{"formula": "In2Ti3", "sg": "No. 166", "xc": "DFT-r2SCAN", "lattice constant a [Å]": 4.683, "lattice constant c [Å]": 14.98, "density [g/cm³]": 6.533, "mean distance to the nearest neighbour [Å]": 2.872}
{"formula": "La3Pd4Hg4", "sg": "Immm", "xc": "DFT-PBEsol", "formation energy [eV/atom]": -0.65}
{"formula": "V4C2SnPb", "sg": "No. 187", "xc": "DFT-HSE06", "volume [Å³/atom]": 13.7}
{"formula": "La6Cu2ZnAg3", "sg": "I4mm", "xc": "DFT-PBEsol", "density of states within about 0.4 eV of the Fermi level [states/eV per atom]": 1.050}
{"formula": "HfS3", "sg": "P21/m", "case": "-1.5% uniaxial strain along [100]", "xc": "rev-vdW-DF2", "theoretical smallest direct gap [eV]": 1.123, "observed": "HfS3 (monoclinic ZrSe3-type, P21/m): smallest direct gap 2.3 eV (nanostructure, UV-vis-NIR absorption)"}
{"formula": "Ta4SnC2Te", "sg": "P-6m2", "xc": "PET-MAD-S 1.6 (machine-learned potential)", "bulk modulus [GPa]": 166}
{"formula": "CePtGa2", "sg": "Cmcm", "xc": "MS0", "remark": "doubtful: it includes the strain energy of another functional's geometry", "formation energy [eV/atom]": -0.93}
{"formula": "NiPt6Co4Fe", "sg": "No. 25", "xc": "DFT (LDA)", "magnetic moment [μB/atom]": 1.04}
{"formula": "Ta7YO19", "sg": "No. 188", "case": "+1.5% biaxial (0001) strain at constant perpendicular cell length", "xc": "DFT-HSE06", "theoretical smallest direct gap [eV]": 4.746}
{"formula": "ZnHg3S2Se2", "sg": "No. 156", "case": "+1% [1-100] uniaxial strain", "xc": "PET-MAD-S 1.6 (machine-learned potential)", "volume [Å³/atom]": 26.2}
{"formula": "Ga2Al3AsSb4", "sg": "Cm", "case": "+1% uniaxial strain along [010]", "xc": "DFT-PBEsol", "hole mass (harmonic mean over directions) [m_e]": 0.102, "energy relative to the unstrained cell [meV/atom]": 0.665, "uniaxial stress, positive in tension [GPa]": 0.795}
{"formula": "RuTi2Si2", "sg": "No. 127", "case": "-2.4% [100] uniaxial strain", "xc": "revTPSS", "theoretical band gap [eV]": 0.00}